According to GW (G0W0 from PBE), Ti2Ni2AlP (R3m) (remark: doubtful: the step to a band edge, which was taken from another method's bands, may not hold here) has a theoretical band gap of 0.7 eV. According to HSE06@PBE, K4ZnP2 (C222_1) (+4.5% biaxial strain in (001), no Poisson relaxation) has a theoretical band gap of 1.5 eV. At the DFT (LDA) level, an isolated sheet of cadmium iodide (CdI2) (under an in-plane biaxial strain of +2%) shows a theoretical band gap of 2.5 eV. Experiment gives SnO2 (P42/mnm) a band gap of 3.47 eV (298 K). According to DFT-PBE, tin dioxide (SnO2) (P3_121) has a theoretical band gap of 1.8 eV. At the DFT-PBEsol level, Fe2PtPd3Ni2 (Amm2) (uniaxially strained by +3.6% along [010], zero transverse strain) shows a theoretical band gap of 0.0 eV. At the HSE06@PBE level, NaSrP (P-62m) (+1% biaxial strain parallel to (0001)) shows a theoretical band gap of 1.9 eV. At the DFT-PBE level, Nb7MoN8 (Pmm2) (+1.6% biaxial strain in the (010) plane) shows a theoretical band gap of 0.0 eV. At the DFT-PBE level, Mg3CuO4 (C2/m) shows a theoretical band gap of 0.0 eV. According to HSE06@PBE, Li4GeCO6 (C2) (at 8 GPa) has a theoretical band gap of 6.5 eV. At the DFT (LDA) level, PbZnSSe (R3m) (cell parameters taken from PbCdSSe) shows a theoretical band gap of 1.1 eV. In experiments on BiI (C2/m), the band gap is 0.12 eV (at 316 K, by angle-resolved photoemission, on a single crystal). At the r²SCAN+rVV10 level, beta-bismuth monoiodide (C2/m) shows a theoretical band gap of 0.9 eV. According to DFT-HSE06, Cu2GeO4 (I-42m) (cell parameters taken from Cu2SiO4) has a theoretical band gap of 0.0 eV.